| Formula | Space group | measured | Method | Result |
|---|---|---|---|---|
| orthorhombic B₄H₄K₂O₉ | Pbcn, #60 | volume 10.72 Å³/atom (296 K, diffraction) | DFT-r2SCAN | average volume per atom 10.8 Å3/atom |
| NbAu8 | I4/mmm | - | DFT-r2SCAN | distance between the nearest niobium and gold atoms 2.84 Å; shortest Au–Au bond length 2.88 Å |